DFT results

| Crystal | Space group | System | Functional | Remark | Result | experiment |
|---|---|---|---|---|---|---|
| Ti5Te | Cmmm, no. 65 | at 4 GPa | HSE06 | - | theoretical band-gap energy 0.00 eV | - |
| Ca2CdTe2S | Immm, no. 71 | - | BEEF-vdW | - | isotropic aggregate VS 2.227 km s⁻¹; Debye temperature ΘD from the average sound velocity 238.6 K | - |
| Cu2ZnTiS2Se2 | Fmm2, no. 42 | - | PET-OMat-S+D3(BJ) (machine-learned potential) | - | lowest optical phonon frequency at Γ (imaginary shown as negative) 52.77 cm^-1 | - |
| Rh5Pt | P4/mmm, no. 123 | - | MS-PBEl | - | atomic volume 13.9 Å³/atom | - |
| Ca2MgRu2 | Immm, no. 71 | - | HSE06 | - | lowest optical phonon frequency at Γ (imaginary shown as negative) 91.23 cm^-1 | - |
| ordered SrAuAs0.75P0.25 | Imm2, no. 44 | -1% biaxial strain in the (001) plane | HSE06 | - | theoretical lowest direct band-gap energy E_dir 0.798 eV; total energy per atom referenced to zero strain 1.137 meV/atom; avg. in-plane stress (+ = tension) -0.710 GPa | - |
| CaCd2Zn2Te5 | R3m, no. 160 | -0.75% uniaxial strain along [0001] | r2SCAN | - | total energy per atom referenced to zero strain 0.354 meV/atom; applied uniaxial stress (σ > 0 for tension) -0.442 GPa | - |
| lead indium tantalate | P4/mmm, no. 123 | - | MACE-MPA-0 (machine-learned potential) | without LO-TO splitting | maximum zone-center phonon frequency (no LO-TO splitting) 738 cm^-1 | - |
| YPt3P | P4mm, no. 99 | -3% biaxial strain in the (001) plane, other dimensions held | LDA (VWN) | - | near-Fermi-level density of states (DOS, window half-width ≈ 0.2 eV) 0.391 states/eV per atom | - |
| ordered In0.5Al0.5MoO4 | P-3m1, no. 164 | +1% biaxial strain in the (0001) plane | r2SCAN | - | relative change in the (0001) interplanar spacing -1.038 % | - |
| Hf4SnPbAs6 | I-42m, no. 121 | +1.6% biaxial strain in the (100) plane, other dimensions held | optB88-vdW | doubtful | near-Fermi-level density of states (DOS, window half-width ≈ 0.4 eV) 0.413 states/eV per atom | - |
| CsAuCaTe2 | Cmme | - | vdW-DF3-opt2 | - | atomic volume 38.1 Å³/atom | - |
| YRh2PtB | P4/mmm, no. 123 | - | OFR2 | - | atomic volume 14.8 Å³/atom | - |
| Ga3SiCN3 | Pm, no. 6 | - | PET-OMat-S (machine-learned potential) | - | atomic volume 11.3 Å³/atom | - |
| ZrTi2Os3 | P-3m1, no. 164 | - | PET-OMAD-S (machine-learned potential) | - | formation enthalpy -0.57 eV per atom | - |
| rutile GeO2 | P42/mnm | +3% shear strain between [001] and [100] | MACE-MPA-0 (machine-learned potential) | - | total energy per atom referenced to zero strain 3.777 meV/atom; shear stress σs 4.135 GPa | - |
| Ti5Fe | P4/mmm, no. 123 | - | HSE12s | - | near-Fermi-level density of states (DOS, window half-width ≈ 0.2 eV) 0.837 states/eV per atom | - |
| MgZr2 | C2/m | - | PBEsol | - | a-axis length 5.508 Å; cell length b 3.196 Å; c 7.943 Å; ρ_calc 5.050 g/cm³; avg. NN distance rNN 3.097 Å; mean interatomic distance between zirconium and its 12 nearest neighbouring atoms 3.163 Å | - |
| ordered Sr0.75Ca0.25O | Pm-3m, no. 221 | - | PET-OMat-S (machine-learned potential) | - | atomic volume 16.8 Å³/atom | - |
| BeZnS2 | P-4m2, no. 115 | +1.5% biaxial strain in the (001) plane | HSE06 | - | theoretical lowest direct band-gap energy E_dir 4.179 eV | - |
| tantalum disilicide | Fddd, no. 70 | +6.75% shear strain between [100] and [001] | optPBE-vdW | - | near-Fermi-level density of states (DOS, window half-width ≈ 0.2 eV) 0.279 states/eV per atom; total energy per atom referenced to zero strain 28.09 meV/atom; shear stress σs 8.678 GPa | - |
| niobium(II) sulfide | P-6m2, no. 187 | -2% biaxial strain in the (10-10) plane | SevenNet-0 (machine-learned potential) | - | total energy per atom referenced to zero strain 12.80 meV/atom; avg. in-plane stress (+ = tension) -6.261 GPa | - |
| ZnPbHgSnS4 | Pmm2, no. 25 | - | HSE06 | doubtful: the cell and its end members may not have kept one structure | Pb2HgSnS4–Zn2HgSnS4 mixing energy (Pmm2 endmembers as reference) 20.04 meV/atom | - |
| ordered W0.5Mo0.5S2 | P-6m2, no. 187 | - | GFN1-xTB (tight binding) | doubtful: it relaxed to a cell whose proportions differ from the given one's by over 8% | theoretical band-gap energy 0.93 eV | W0.5Mo0.5S2 (alloy, P63/mmc): band gap = 1.4 eV (photoluminescence at ambient conditions) |
| M'-type gadolinium orthotantalate | - | +1% biaxial strain in the (001) plane | rev-vdW-DF2+U | - | net magnetic moment μ 1.17 Bohr magnetons per atom | unstrained GdTaO4 (C2/c): saturation moment per atom = 1.147 μB (powder, saturating magnetisation at 2 K and 9 T) |
| Ta2Pd | I4/mcm, no. 140 | - | PBEsol | - | resistivity ρ at 300 K 76.9 μΩ cm | - |
| MoPd2Au2 | P-3m1, no. 164 | - | rev-vdW-DF2 | - | atomic volume 16.1 Å³/atom | - |
| ordered HgSe0.5S0.5 | Cmmm, no. 65 | - | mBEEF | - | HgS–HgSe mixing energy (P42/mnm endmembers as reference) 2.496 meV/atom | - |
| Au4CuGa | Cmmm, no. 65 | - | HSE06 | - | near-Fermi-level density of states (DOS, window half-width ≈ 0.2 eV) 0.250 states/eV per atom | - |
| BaMgRh2N2 | P4/mmm, no. 123 | - | PET-OMAD-S (machine-learned potential) | - | modulus of rigidity (Hill average) 44.60 GPa; isotropic Young's modulus in the Voigt–Reuss–Hill (VRH) scheme 117.3 GPa; c11 139.5 GPa; c12 35.62 GPa; c13 55.00 GPa; c33 564.5 GPa | - |
| Cu4AgAl5 | P4/mmm, no. 123 | - | PBEsol | - | lowest optical phonon frequency at Γ (imaginary shown as negative) 30.84 cm^-1 | - |
| BaAuInGa2 | Imm2, no. 44 | - | PBEsol | - | resistivity ρ at 300 K 21.7 μΩ cm | - |